Computed values

## ordered WGe0.6Si1.4 (Fmm2, #42)
MACE-MPA-0 (machine-learned potential) results
formation energy: -0.22 eV/atom

## ordered Cd0.5Zn0.5Se (P3m1, #156), -2% uniaxial strain parallel to [1-100]
DFT (PBEsol) results
volume: 25.1 Å³/atom

## AuBSe2 (P3m1), -4.5% biaxial strain in the (0001) plane, other dimensions held
rSCAN results
density of states within about 0.2 eV of the Fermi level: 0.196 states/eV per atom

## Hf2SSe3 (P-3m1), +2% biaxial strain in the (0001) plane
PBE+D3(BJ) results
calculated band gap: 0.52 eV
measured: unstrained Hf2SSe3 (alloy, P-3m1): band gap 1.35 eV (300 K, optical absorption edge)